Computed values

formula  space group  system  method  remark  result  lab value
Li2Hf3O7  P6_3  -  r2SCAN, harmonic  -  min ω_opt(Γ) (r2SCAN, < 0 if imaginary) 108 1/cm; r2SCAN maximum zone-center phonon frequency without the nonanalytic correction 791 1/cm; ω_min at cell-doubling q-points (r2SCAN, negative if imaginary) 59 1/cm; r²SCAN minimum phonon frequency (negative if imaginary, otherwise set to 0) 0 1/cm; r²SCAN maximum phonon frequency ω_max 803 1/cm; mean vibrational frequency from the r²SCAN functional 372 1/cm  -
TaCo3Ir  Cmmm  -  r2SCAN  -  atomic volume 12.7 Å3/atom  -
Li4BN5  P4/mmm  -  PBE  -  theoretical density 1.43 g/cm3; cohesive energy 4.45 eV per atom  -
Ba5Al16S29  P1  -  HSEsol  -  calculated band gap Eg 3.19 eV  -
AlB2-type ThNi2  -  non-spin-polarized  r2SCAN  -  theoretical density 10.67 g/cm3; cohesive energy 5.45 eV per atom; total DOS at the Fermi energy 1.082 per eV per atom  -
LiGaSe2  I-42d  -  rev-vdW-DF2  -  theoretical density 4.14 g/cm3; formation energy ΔEcp relative to the most competing phases -64 meV/atom  LiGaSe2 (Pna21): density 4.24 g/cm³ (single crystal, calculated from X-ray cell)
ReNiAl2  I4/mmm  -  r2SCAN  -  calculated band gap Eg 0.00 eV  -
FeO  P2/m  -  r2SCAN+U  -  atomic volume 19.6 Å3/atom  FeO (R-3m): volume 10.05 Å³/atom (10 K, diffraction)
Ca2Ir2Pt7B5  Cm  -  r2SCAN  -  atomic volume 14.9 Å3/atom  -
LiBH4  P4_2/nmc  -  DD-RSH-CAM  -  calculated band gap Eg 9.15 eV  -
LiMn8Ge3  Imm2  -  r2SCAN  -  calculated band gap Eg 0.00 eV  -
HfCuGe  P-62m  -  r2SCAN  -  net magnetization 0.00 Bohr magnetons per atom  -
Sr2Cu2PdO4Cl2  I4/mmm  -  r2SCAN+rVV10  -  modulus of rigidity 33 GPa; Young's modulus E 85 GPa  -
LiMgAlH6  P321  -  r2SCAN  -  theoretical density 1.35 g/cm3; formation energy ΔEcp relative to the most competing phases -12 meV/atom; cohesive energy 2.57 eV per atom  -
Nd2GeS  P4/mmm  -  r2SCAN+rVV10  4f moments left out  net magnetization 0.00 Bohr magnetons per atom  -
CsTlSnBr6  F-43m  element: Tl  a learned potential, harmonic, on a structure that the potential relaxed and DFT didn't  -  lowest zone-center optical phonon frequency (MLIP, imaginary shown as negative) 7 1/cm; MLIP highest zone-center phonon frequency without the non-analytical correction 224 1/cm; minimum phonon frequency over cell-doubling q-points with a machine-learned interatomic potential (negative values denote imaginary frequencies) 10 1/cm; imaginary soft-mode frequency from an ML potential (most negative value, 0 if none) 0 1/cm; maximum phonon frequency (machine-learning potential) 243 1/cm; mean phonon frequency ⟨ω⟩ (MLIP) 93 1/cm  -
Ti2O  Pbcn  -  r2SCAN  -  theoretical density 5.13 g/cm3; formation energy ΔEcp relative to the most competing phases -34 meV/atom; cohesive energy 6.06 eV per atom; total DOS at the Fermi energy 0.33 per eV per atom  Ti2O (hexagonal, P-3m1): density 5 g/cm³ (X-ray density)
SrBe9O10  R3  -  r2SCAN  -  calculated band gap Eg 5.22 eV  -
half-Heusler ZrPdPb  F-43m  -  r2SCAN  -  partial charge on palladium from Bader analysis -1.28 e  -
antiperovskite Mn3NiN  -  -  r2SCAN  -  net magnetization 0.00 Bohr magnetons per atom  -
Rb2Mn3Se4  Ibam  -  PBE  -  net magnetization 0.00 Bohr magnetons per atom  -
CuIn2Br3  Cmcm  -  r2SCAN+rVV10  -  atomic volume 29.0 Å3/atom  -
NiCo2O3  P-3m1  -  r2SCAN+U  -  net magnetization 0.00 Bohr magnetons per atom  -
Yb2Ni7  R-3m  -  the Hubbard-I limit (on PBEsol, with multiplets scaled to measurement)  -  valence of the f ion in the Hubbard-I limit 3; VB → f electron transfer energy in the Hubbard-I limit 0.9 eV  -